Simulation summary

Calculations on an isolated Ge impurity in rock salt zirconium(III) nitride with PBEsol yield a ΔH_sol(Ge) of 2.49 eV, a Ge dissolution enthalpy under solute-saturated conditions of 2.49 eV and a Ge impurity relaxation volume Ω_rel of 1.1 Å³.
Calculations on the (001) surface of PrCo2Ge2 [I4/mmm] with r2SCAN yield a surface formation energy of 1.35 J m-2.
Calculations on cesium terbium silver selenide (CsTb₂Ag₃Se₅) [Cmcm, No. 63] with r2SCAN+rVV10 yield a compression modulus of 49 GPa.
Calculations on praseodymium copper silicide (PrCu₂Si) [Cmcm, No. 63] with r2SCAN yield a r²SCAN adsorption energy of NH₃ of -0.91 eV and a r2SCAN adsorption energy difference (H₂O minus NH₃) of 0.029 eV.
Calculations on BeCdSn2P4 [I-4] with HSE06 yield a calculated smallest direct band-gap energy Eg,dir of 1.62 eV and a calculated energy gap including spin-orbit interaction of 1.57 eV.
With HSE06+TS (on r2SCAN+rVV10's structures), we obtain for BiScTe3 [R3m] (scheme: MBD-FI, parts: layers) an E_exf (HSE06+TS) of 25.2 meV Å⁻².
Calculations on the Ba-Ag-In compound BaAgIn₃ [I4mm, No. 107] with r2SCAN yield a mass per unit volume of 6.93 g/cm^3, an energy relative to competing phases of -17 meV atom⁻¹, an E_coh of 2.89 eV/atom and an electronic DOS g(EF) of 0.40 per eV per atom.
Calculations on V_In⁰ in lanthanum indium telluride (La₂InTe) [P4/mmm, No. 123] with r2SCAN yield a total magnetic moment difference (cell with one vacancy minus perfect cell) of 0.00 Bohr magnetons.
With r2SCAN+rVV10, we obtain for the (310) face of gallium titanium nitride (GaTi₃N₄) [Pm3̄m, No. 221] a surface formation energy of 1.64 J m-2.
Calculations on zinc indium gallium oxide (Zn₂InGaO₅) [P6₃/mmc, No. 194] with r2SCAN yield a calculated smallest direct band-gap energy Eg,dir of 1.80 eV. Experimentally, it has a band gap of 3.16 eV (powder, diffuse reflectance).
Calculations on strontium bismuth oxide (Sr₄Bi₆O₁₉) [I23, No. 197] with DD-r2SCANH with spin-orbit coupling yield a calculated E_gap of 2.47 eV.
Calculations on calcium palladium fluoride (CaPdF₆) [R3̄, No. 148] with r2SCAN+rVV10 yield an atomic volume of 13.6 Å³/atom. Experimentally, CaPdF6 (R-3) has a volume of 14.18 Å³/atom (diffraction).
Calculations on RuAsS [P2₁, No. 4] with G0W0 with spin-orbit coupling yield a calculated E_gap of 0.59 eV. Measurements on RuAsS (arsenopyrite type, P21/c) find an optical gap of 1.2 eV (298 K, approximate, diffuse reflectance).
Calculations on Sr3Ga2O6 [I4/mmm] with HSE06 yield a calculated smallest direct band-gap energy Eg,dir of 3.57 eV.
With r2SCAN+rVV10, we obtain for bismuth tantalum sulfide (Bi₂Ta₃S₆) [P6₃/mcm, No. 193] an atomic volume of 22.4 Å³/atom.
With an optimally tuned hybrid (PBE-based), we obtain for Ag₂InBS₄ [I4̄, No. 82] an optimally tuned αSR of 26.8 % and a quadratic spread of the Wannier function used to tune the functional of 2.17 Å².
With r2SCAN+rVV10, we obtain for cesium gallium sulfide (CsGaS₃) [P2₁/c, No. 14] a magnetic moment per atom of 0.00 μ_B/atom.
With r2SCAN, we obtain for hafnium zirconium tantalum oxide (Hf₈Zr₇TaO₃₂) [P1, No. 1] an atomic volume of 11.2 Å³/atom.
Calculations on tantalum niobium carbide (Ta₂Nb₃C₄) [C2/m, No. 12] with PBEsol yield an atomic volume of 12.0 Å³/atom.
Calculations on bismuth gold oxide (Bi₃AuO₆) [P2/m, No. 10] with r2SCAN yield a magnetic moment per atom of 0.00 μ_B/atom.
Calculations on CaPbO3 [Pnma] with r2SCAN yield a self-trapped hole level depth of 1.15 eV, an EST (hole) of 0.35 eV and an O-centered hole polaron level depth of 1.15 eV.
With HSE06, we obtain for yttrium uranium oxide (YU₂O₇) [I4, No. 79] a calculated E_gap of 2.50 eV.
With r2SCAN, we obtain for the (102) face of copper indium tin telluride (Cu₇In₈SnTe₁₆) [I4̄, No. 82] a surface formation energy of 0.28 J m-2.
Calculations on the (111) face of La-Au-In compound LaAu₂In₃ [C2/m, No. 12] with r2SCAN yield an electron work function of 3.72 eV.
Calculations on yttrium zirconium nitride (Y₄ZrN₅) [Immm, No. 71] with r2SCAN yield an enthalpy of formation of -1.96 eV/atom.
Calculations on the (101) surface of Ca2Pt2Ge [C2/c] with LDA yield a surface formation energy of 1.10 J m-2.
Calculations on RuSbS [P2₁/c, No. 14] with r2SCAN+rVV10 yield a mass per unit volume of 7.69 g/cm^3, an energy relative to competing phases of -36 meV atom⁻¹ and an E_coh of 4.72 eV/atom. Measurements on it find a density of 7.76 g/cm³ (arsenopyrite type, 298 K, X-ray density).
With the study of adsorption in HSE06+D4 (starting from r2SCAN's structures), we obtain for niobium monoarsenide(103) [I4₁md, No. 109] a H adsorption energy (HSE06+D4) of -0.98 eV.
Calculations on the (101̄4) face of yttrium rhodium germanide (Y₂Rh₃Ge) [R3̄m, No. 166] with r2SCAN yield a surface formation energy of 1.67 J m-2.
Calculations on rock salt tantalum(IV) carbide with r2SCAN yield a mass per unit volume of 14.43 g/cm^3, an E_coh of 8.47 eV/atom and an electronic DOS g(EF) of 0.299 per eV per atom. Measurements on it find a density of 14.48 g/cm³ (fcc) and a cohesive energy of 8.46 eV per atom (NaCl type).
With r2SCAN, we obtain for the (001) face of nickel zirconium nitride (NiZr₂N₂) [I4/mmm, No. 139] (remark: on (001), N next to Zr, H to N) a r2SCAN final-state (FS) energy of NH₃ split into neighbouring adsorbates of 0.20 eV.
Calculations on the Fe-Ir compound Fe₂Ir [P4/mmm, No. 123] with r2SCAN yield an atomic volume of 13.0 Å³/atom.